Computed values

1. ZB AsGa, +2% biaxial strain in the (001) plane, other dimensions held: LDA (remark: without LO-TO splitting) highest Γ-point phonon frequency 259 cm⁻¹; vs lab value: unstrained AsGa (F-43m): highest zone-centre phonon = 268.2 cm⁻¹ (far-infrared ellipsometry)
2. TiHfSi2 (Pmmm): PBE (remark: without LO-TO splitting) highest Γ-point phonon frequency 353 cm⁻¹